Calculated properties

[HSE06] zavaritskite (bismuth oxyfluoride): calculated smallest direct band-gap energy Eg,dir = 4.53 eV [lab value: band gap 3.64 eV (optical gap)]
[PBEsol, averaged at 300 K] TeO2 (P-421m): mean hole effective mass mh* = 1.66 m_e
[r2SCAN+rVV10] HfS3 (P21/m): static relative permittivity = 10.0
[r2SCAN] PbYCuSe3 (Cmcm): net spin moment = 0.00 μB per atom